First-principles data

Within vdW-DF-cx, Ag3Tl2BiO6 [C2/m] is found to have an atomic volume of 17.3 Å3/atom.
Within r²SCAN+SOC, Pb2SnSe2Te [P-3m1, No. 164] (under biaxial strain of +1.5% in the (10-10) plane) is found to have an atomic volume of 30.8 Å3/atom.
Ir3PtRh4 [R-3m, No. 166] was studied in r²SCAN+SOC, where its atomic volume equals 14.1 Å3/atom.
Within PET-OMat-S (machine-learned potential), Ti2NbSi2 [P4/mbm] is found to have an atomic volume of 15.6 Å3/atom.
Within r2SCAN, In2PSb [I-42d] is found to have an atomic volume of 30.1 Å3/atom.
Within PBEsol, LaTe2 [Pmmn, No. 59] is found to have an atomic volume of 30.7 Å3/atom. Measurements on LaTe2 (P4/nmm) find a volume of 31.74 Å³/atom (diffraction).
Within rev-vdW-DF2, Nb2Ta [C2/m, No. 12] (+1% uniaxial deformation along [100]) is found to have an atomic volume of 17.9 Å3/atom.
BaAg5 [F-43m] was studied in r2SCAN, where its atomic volume equals 21.9 Å3/atom. In the lab, BaAg5 (P6/mmm) shows a volume of 21.94 Å³/atom (diffraction).
Within PBEsol, Cd2PbSiPAs3 [P1, No. 1] is found to have an atomic volume of 25.7 Å3/atom.
Ta3N [P-6m2] was studied in PET-MAD-S 1.6 (machine-learned potential), where its atomic volume equals 14.7 Å3/atom.
PdAgZn2 [Fm-3m, No. 225] was studied in r2SCAN, where its atomic volume equals 14.7 Å3/atom.
Within r²SCAN+rVV10, ScAgTiS4 [Imma, No. 74] is found to have an atomic volume of 20.4 Å3/atom.
B19 CdAu [Pmma] was studied in PET-OMat-S (machine-learned potential), where its atomic volume equals 19.4 Å3/atom. Experiment gives it a volume of 18.27 Å³/atom (diffraction).
Within WC, MgCu2SiS2Se2 [C2, No. 5] is found to have an atomic volume of 20.0 Å3/atom.
RhAl3 [Cmcm, No. 63] was studied in LDA, where its atomic volume equals 14.2 Å3/atom.
B2 NiAl was studied in PET-OMAD-S (machine-learned potential), where its atomic volume equals 11.7 Å3/atom. In the lab, NiAl (Pm-3m) shows a volume of 11.96 Å³/atom (diffraction).
Within EDIP (force field), 27R-SiC [R3m, No. 160] (under biaxial strain of +0.8% in the (0001) plane) is found to have an atomic volume of 10.5 Å3/atom. Measurements on unstrained SiC (27-layer polytype, R3m) find a volume of 10.34 Å³/atom (diffraction).
Cd3Zn2Se3STe [Cm, No. 8] (+2% uniaxial deformation along [010]) was studied in Stillinger-Weber (force field), where its atomic volume equals 26.3 Å3/atom.
Within HSE06, CsAlH2 [Cmcm] is found to have an atomic volume of 24.0 Å3/atom.
Within HSE06, rock-salt TaC [Fm-3m, No. 225] (+3% uniaxial deformation along [111]) is found to have an atomic volume of 11.2 Å3/atom. In experiments on unstrained TaC (Fm-3m), the volume is 11.04 Å³/atom (diffraction).
CaGeO3 perovskite [Pnma, No. 62] (under biaxial strain of -0.75% in the (100) plane) was studied in PBEsol, where its atomic volume equals 10.3 Å3/atom. When unstrained CaGeO3 (Pnma) is measured, the volume is 10.32 Å³/atom (diffraction).
Within r2SCAN, Cs2SrZn2Se4 [C2/m, No. 12] is found to have an atomic volume of 31.5 Å3/atom.
NbFe2In [Fm-3m, No. 225] (under biaxial strain of -1% in the (110) plane) was studied in HSE06, where its atomic volume equals 13.8 Å3/atom.
Within rev-vdW-DF2, 2H-WS2 [P63/mmc] (at 3 GPa) is found to have an atomic volume of 17.1 Å3/atom. Experiment gives WS2 (P63/mmc) at ambient pressure a volume of 17.68 Å³/atom (diffraction).
Within r2SCAN, WPtCd [P4/nmm, No. 129] is found to have an atomic volume of 16.9 Å3/atom.
BaAuGa3 [I4mm] was studied in r2SCAN, where its atomic volume equals 22.6 Å3/atom.
Sr3SiO5 [P-43m, No. 215] was studied in r2SCAN, where its atomic volume equals 15.9 Å3/atom. When Sr3SiO5 (P4/ncc) is measured, the volume is 14.45 Å³/atom (diffraction).
Within r2SCAN, ordered Sn1.5Si1.5Pb [P3m1, No. 156] is found to have an atomic volume of 30.5 Å3/atom.
Within TM, PdRh2 [I4/mmm, No. 139] is found to have an atomic volume of 14.1 Å3/atom.
Within HSE06, InScAl3N5 [R3m, No. 160] (-1.2% uniaxial deformation along [0001]) is found to have an atomic volume of 12.1 Å3/atom.
K3YNb2O8 [P-3m1, No. 164] was studied in MACE-MPA-0 (machine-learned potential), where its atomic volume equals 18.8 Å3/atom.
Within r2SCAN, ordered Ag2Te0.25Se0.75 [P1, No. 1] is found to have an atomic volume of 20.9 Å3/atom.